Task: estimate the LDA result for a Sb-on-Te substitution (site 1 of 4) in rhombohedral ordered CdS0.2Te0.8 (R3m) (Sb doping level: 8.33%) (remark: doubtful).
Answer: net spin moment of the cell 0.377 μB and largest spin moment on one atom 0.050 μB

Q: What does GGA-PBEsol give for Cl substituting for S in a sheet of SnSSe (14.3% Cl) (remark: doubtful)?
A: The net spin moment of the cell is 0.398 μB and the largest spin moment on one atom is 0.018 μB.

Q: What does r²SCAN give for trigonal BGaSb2 (P3m1)?
A: The lattice constant a is 3.997 Å and the lattice constant c is 13.41 Å.

Task: estimate the GGA-PBEsol result for a free-standing 2D crystal of BiInSb4Se6Te3.
Answer: energy of mixing from Bi2Sb4Se6Te3 and In2Sb4Se6Te3 as such sheets 2.130 meV/atom

Q: What does GGA-PBE give for orthorhombic Al6CoNi3Ru2 (Cmmm)?
A: The volume is 12.5 Å³ per atom.

Q: What does GGA-PBE give for the (110) surface of GeSiO4 (C2221) (10.0 Å film)?
A: The calculated smallest direct gap is 3.658 eV.

Q: What does r²SCAN give for orthorhombic C2NiY (Amm2)?
A: The lattice constant a is 3.609 Å, the lattice constant b is 4.490 Å and the lattice constant c is 5.984 Å.
Experimentally, C2NiY (Amm2) has a = 3.573, b = 4.508, c = 6.035 Å (orthorhombic CeNiC2-type, Amm2 setting, powder XRD, on the paper's own axes).

Q: What does PBE+D3(BJ) give for a sheet of 3R-MoS2 (R3m) (1 layer)?
A: The ionization energy is 5.89 eV.
When MoS2 (2H monolayer, P63/mmc) is measured, the ionisation energy is 6.02 eV (monolayer, UPS).

Q: What does r2SCAN+rVV10 give for a Br-on-S substitution (site 3 of 4) in trigonal S2Se2TiZr (P3m1) (1 of 12 replaced)?
A: The density of states within about 0.4 eV of the Fermi level is 0.242 states/eV per atom.

Q: What does WC give for the (100) facet of tetragonal AgCsF3 (I4/mcm) (d_slab = 12.6 Å) (remark: doubtful: it includes the strain energy of another functional's geometry)?
A: The surface energy is 0.35 J/m².

Q: What does GGA-PBEsol give for a neutral N-on-Br antisite in ZnN4H8Br2 (C2/m) (30-atom cell, from the pure elements)?
A: The formation energy is 5.99 eV.

Q: What does PBE0@PBE give for the (010) facet of orthorhombic GeSe2 (Fdd2) (d_slab = 15.5 Å)?
A: The electron affinity is 3.68 eV.

Q: What does GGA-PBEsol give for a neutral Sb-site vacancy in trigonal BaO6Sb2 (P-31m) (cell size N_atoms = 27)?
A: The net spin moment of the cell is 5 μB and the largest spin moment on one atom is 0.575 μB.

Task: estimate the GGA-PBE result for a neutral Te-site vacancy in zinc-blende CdTe (F-43m) (cell size N_atoms = 32).
Answer: mean outward shift of the defect site's first shell of neighbours -0.090 Å and largest shift of a host atom 0.916 Å

Task: estimate the PET-OMat-S (machine-learned potential) result for InN (F-43m).
Answer: shear modulus (Hill average) 55.28 GPa, Young's modulus (Hill average) 143.7 GPa, elastic constant C11 162.4 GPa, elastic constant C12 98.50 GPa, elastic constant C44 79.76 GPa and Poisson's ratio (Hill average) 0.300

Task: estimate the rev-vdW-DF2 result for a sheet of BN (P-6m2) (3 layers).
Answer: mean distance to the nearest neighbour 1.450 Å, height between the outermost atoms 6.540 Å and mean spacing of the layers 3.269 Å

Task: estimate the GGA-PBE result for Mg3Cd3S3TeSe2 (P31m).
Answer: volume 27.5 Å³ per atom

Q: What does LDA give for a free-standing 2D crystal of tetragonal CTe2Ti2 (I4/mmm) (3-layer slab)?
A: The density of states within about 0.2 eV of the Fermi level is 1.013 states/eV per atom.

Q: What does GGA-PBEsol give for a neutral Ge-site vacancy (site 3 of 4) in monoclinic ordered GeS0.25Te0.75 (Pm) (pure-element reservoirs, 32-atom supercell)?
A: The formation energy is 0.56 eV.

Q: What does BLYP give for A-type O3Y2 (P-3m1)?
A: The volume is 14.3 Å³ per atom.
Measurements on O3Y2 (Ia-3) find a volume of 14.91 Å³/atom (diffraction).

Q: What does r²SCAN give for a free-standing 2D crystal of rhombohedral CdGeSe3 (R3m) (layer number N = 1)?
A: The density of states within about 0.2 eV of the Fermi level is 0.498 states/eV per atom.

Q: What does GGA-PBE give for a neutral Ta vacancy in TiTaAl4 (Amm2) (36-atom cell)?
A: The density of states within about 0.4 eV of the Fermi level is 0.425 states/eV per atom.

Q: What does GGA-PBE give for the (001) facet of monoclinic BiGaO3 (C2/m) (d_slab = 13.8 Å) (remark: doubtful)?
A: The shortest distance between two atoms is 1.949 Å.

Task: estimate the GGA-PBEsol result for a neutral Ag-on-Sn antisite (site 2 of 2) in hexagonal Ag3Au3Sn2 (P-6m2) (cell size N_atoms = 24) (remark: doubtful).
Answer: density of states within about 0.4 eV of the Fermi level 0.273 states/eV per atom